Calculated properties

In the lab, SrTa2O6 (Pnma) shows a volume of 13.12 Å³/atom (diffraction). According to HSE06, SrTa$_{2}$O$_{6}$ [Pbcn] has a volume of 13.5 Å³/atom.
Experiment gives Ba2CaMoO6 (Fm-3m) a volume of 14.71 Å³/atom (diffraction). According to r2SCAN, Ba2CaMoO6 [I4/m] has a volume of 14.8 Å³/atom.
According to r²SCAN+rVV10, Y$_{3}$NiGe$_{2}$ [Pnma] has a volume of 22.1 Å³/atom.
According to r2SCAN, HgGa4As4Se [Cm] has a volume of 23.9 Å³/atom.
According to r2SCAN, Sc$_{2}$MgIr$_{3}$ [Cmmm] has a volume of 15.9 Å³/atom.
According to r2SCAN, SrPtSi [P213] has a volume of 23.0 Å³/atom.
At the r2SCAN level, Ce$_{3}$Pt$_{4}$ [R$\bar{3}$] (treated as non-magnetic) shows a volume of 21.5 Å³/atom.
Experiment gives Ni2P2O7 (P21/c) a volume of 10.42 Å³/atom (diffraction). According to r²SCAN+U, Ni$_{2}$P$_{2}$O$_{7}$ [C2/m] has a volume of 10.5 Å³/atom.
At the r2SCAN level, MgHf$_{2}$ [I4/mmm] shows a volume of 22.7 Å³/atom.
According to r²SCANh, CuZn$_{3}$InS$_{5}$ [C222$_{1}$] has a volume of 20.2 Å³/atom.
According to r2SCAN, Mn$_{2}$GaB$_{2}$ [Cmmm] has a volume of 9.9 Å³/atom.
At the r2SCAN level, HgTl$_{2}$O [R3m] shows a volume of 25.1 Å³/atom.
As measured, CaMn2O4 (Pbcm) has a volume of 10.91 Å³/atom (300 K, diffraction). At the r²SCAN+U level, marokite (CaMn$_{2}$O$_{4}$) shows a volume of 10.9 Å³/atom.
When K2PdP2 (Cmcm) is measured, the volume is 26.05 Å³/atom (diffraction). According to HSE06, K$_{2}$PdP$_{2}$ [Cmcm] has a volume of 26.8 Å³/atom.
At the r2SCAN level, LaYMg$_{4}$ [F$\bar{4}$3m] shows a volume of 27.0 Å³/atom.
At the r2SCAN level, ThW2SiC [Cmcm] shows a volume of 16.9 Å³/atom.
According to r2SCAN, NaZn$_{3}$Ga$_{2}$ [P6/mmm] has a volume of 17.9 Å³/atom.
According to r²SCAN+U, Mg$_{2}$MnF$_{6}$ [P4$_{2}$/mnm] has a volume of 11.6 Å³/atom.
Experimentally, Zr3GeO8 (I-42m) has a volume of 10.91 Å³/atom (diffraction). At the r²SCAN+rVV10 level, Zr$_{3}$GeO$_{8}$ [I$\bar{4}$2m] shows a volume of 10.9 Å³/atom.
As measured, Sc3Co2Ge3 (Cmcm) has a volume of 16.76 Å³/atom (diffraction). At the r2SCAN level, Sc3Co2Ge3 [Cmcm] shows a volume of 16.5 Å³/atom.
At the r²SCAN0 level, Zn2AuF5 [Cmcm] shows a volume of 12.9 Å³/atom.
At the r²SCAN+rVV10 level, Sc$_{3}$SnO [P4/mbm] shows a volume of 17.5 Å³/atom.
At the r2SCAN level, Mn$_{3}$N [P6$_{3}$22] shows a volume of 11.8 Å³/atom.
According to HSE06, Cu$_{2}$CdSiSeS$_{3}$ [Cm] has a volume of 20.2 Å³/atom.
At the r2SCAN level, Sc$_{2}$AsSe [C2/m] shows a volume of 20.5 Å³/atom.
According to r²SCAN+rVV10, Ba$_{3}$CdGa [Cmcm] has a volume of 40.4 Å³/atom.
At the r2SCAN level, MgNi$_{2}$Sn$_{2}$ [P$\bar{3}$m1] shows a volume of 17.2 Å³/atom.
At the r2SCAN level, Cu3Sb [Fm-3m] shows a volume of 14.7 Å³/atom.
At the r2SCAN level, Hg2Tl6Sb [P-62m] shows a volume of 30.7 Å³/atom.
According to r2SCAN, NdAsO$_{4}$ [P2$_{1}$/c] has a volume of 13.3 Å³/atom.
At the HSE06 level, BeCdGe$_{2}$As$_{4}$ [I$\bar{4}$2m] shows a volume of 22.3 Å³/atom.
As measured, PbTe (Fm-3m) has a volume of 33.90 Å³/atom (diffraction). According to optB86b-vdW, altaite (PbTe) has a volume of 34.4 Å³/atom.